DFT results

Formula & Space group & Case & Functional & Result & measured \\
\hline
ordered AlP$_{0.5}$As$_{0.5}$ & R3m & - & GGA-PBE & stiffness matrix element C13 37.29 GPa; stiffness matrix element C33 149.2 GPa; stiffness matrix element C44 38.15 GPa; Poisson's ratio (Hill) 0.257; H$_V$ (empirical estimate) 6.533 GPa; longitudinal wave velocity of the polycrystalline aggregate 6.643 km/s & - \\
TaTiBa$_2$O$_6$ & P4/mmm & - & GGA-PBE & stiffness matrix element C13 90.75 GPa; stiffness matrix element C33 282.0 GPa; stiffness matrix element C44 98.53 GPa; largest atomic spin magnetic moment 0.098 μB & - \\
YScInN3 & P3m1 & - & r²SCAN & stiffness matrix element C13 93.52 GPa; stiffness matrix element C33 358.0 GPa; stiffness matrix element C44 93.03 GPa; Poisson's ratio (Hill) 0.254; longitudinal wave velocity of the polycrystalline aggregate 7.293 km/s; polycrystalline transverse sound velocity 4.188 km/s & - \\
NbMoN & P3m1 & - & GGA-PBEsol & stiffness matrix element C13 219.4 GPa; stiffness matrix element C33 431.1 GPa; stiffness matrix element C44 96.24 GPa; intraband plasma frequency ω$_p$ (isotropic average) 6.336 eV; bare in-plane plasma frequency ω$_p$,ab 6.033 eV; free-carrier plasma energy in the c direction 6.901 eV & - \\
Li$_2$SbNbO$_6$ & R$\bar{3}$ & - & r²SCAN & stiffness matrix element C13 109.8 GPa; stiffness matrix element C33 290.1 GPa; stiffness matrix element C44 126.6 GPa; Poisson's ratio (Hill) 0.218; longitudinal wave velocity of the polycrystalline aggregate 7.651 km/s; polycrystalline transverse sound velocity 4.592 km/s & - \\
InCr$_2$ & I4/mmm & - & GGA-PBEsol & stiffness matrix element C13 132.4 GPa; stiffness matrix element C33 221.8 GPa; stiffness matrix element C44 95.42 GPa; Poisson's ratio (Hill) 0.284; longitudinal wave velocity of the polycrystalline aggregate 5.869 km/s; polycrystalline transverse sound velocity 3.224 km/s & - \\
CuO & P42/mmc & - & GGA-PBEsol & stiffness matrix element C13 142.9 GPa; stiffness matrix element C33 372.4 GPa; stiffness matrix element C44 9.56 GPa; Poisson's ratio (Hill) 0.432; longitudinal wave velocity of the polycrystalline aggregate 5.621 km/s; polycrystalline transverse sound velocity 1.946 km/s & CuO (C2/c): Poisson's ratio = 0.31 (polycrystal, measured elastic data extrapolated to full density) \\
Y2ScInN4 & R-3m & - & GGA-PBE & stiffness matrix element C13 82.66 GPa; stiffness matrix element C33 323.5 GPa; stiffness matrix element C44 83.51 GPa & - \\
NbWC$_2$ & P4/mmm & constrained to the TaNbC$_2$ lattice & r²SCAN & stiffness matrix element C13 144.5 GPa; stiffness matrix element C33 597.2 GPa; stiffness matrix element C44 157.2 GPa; Poisson's ratio (Hill) 0.251; longitudinal wave velocity of the polycrystalline aggregate 6.937 km/s; polycrystalline transverse sound velocity 4.001 km/s & - \\
ordered BeZnS$_{1.5}$Se$_{0.5}$ & P3m1 & - & GGA-PBEsol & stiffness matrix element C13 44.32 GPa; stiffness matrix element C33 173.2 GPa; stiffness matrix element C44 37.16 GPa; Poisson's ratio (Hill) 0.277; longitudinal wave velocity of the polycrystalline aggregate 6.011 km/s; polycrystalline transverse sound velocity 3.336 km/s & - \\
ZnLi$_2$ & P6/mmm & - & r²SCAN & stiffness matrix element C13 8.39 GPa; stiffness matrix element C33 97.10 GPa; stiffness matrix element C44 9.84 GPa; Poisson's ratio (Hill) 0.253; longitudinal wave velocity of the polycrystalline aggregate 4.435 km/s; polycrystalline transverse sound velocity 2.550 km/s & - \\
wurtzite AlAs & P63mc & on the lattice of GaAs & r²SCAN & stiffness matrix element C13 36.68 GPa; stiffness matrix element C33 164.1 GPa; stiffness matrix element C44 35.95 GPa; Poisson's ratio (Hill) 0.263; longitudinal wave velocity of the polycrystalline aggregate 6.079 km/s; polycrystalline transverse sound velocity 3.445 km/s & unstrained AlAs (F-43m): longitudinal speed of sound = 5.7 km/s (approximate, derived from GaAs/AlAs superlattice line frequencies with elastic model, along growth axis, Raman folded acoustic phonons); unstrained AlAs (zincblende, F-43m): Poisson's ratio = 0.3 \\
gamma-TiAl & P4/mmm & - & GGA-PBE & stiffness matrix element C13 84.25 GPa; stiffness matrix element C33 170.3 GPa; stiffness matrix element C44 112.2 GPa; Poisson's ratio (Hill) 0.244; longitudinal wave velocity of the polycrystalline aggregate 7.349 km/s; polycrystalline transverse sound velocity 4.274 km/s & TiAl (γ, P4/mmm): Poisson's ratio = 0.238 \\
ordered Sn$_{0.1}$Si$_{0.9}$ & I$\bar{4}$ & - & GFN1-xTB (tight binding) & stiffness matrix element C13 65.10 GPa; stiffness matrix element C33 128.8 GPa; stiffness matrix element C44 54.00 GPa; Poisson's ratio (Hill) 0.284; H$_V$ (empirical estimate) 6.560 GPa; longitudinal wave velocity of the polycrystalline aggregate 7.275 km/s & - \\
InGa$_5$As$_6$ & P3m1 & - & r²SCAN & stiffness matrix element C13 32.50 GPa; stiffness matrix element C33 145.1 GPa; stiffness matrix element C44 37.98 GPa; Poisson's ratio (Hill) 0.243; H$_V$ (empirical estimate) 6.465 GPa; longitudinal wave velocity of the polycrystalline aggregate 4.862 km/s & - \\
ZrMoN2 & P-3m1 & - & GGA-PBE & stiffness matrix element C13 171.9 GPa; stiffness matrix element C33 657.3 GPa; stiffness matrix element C44 209.1 GPa & - \\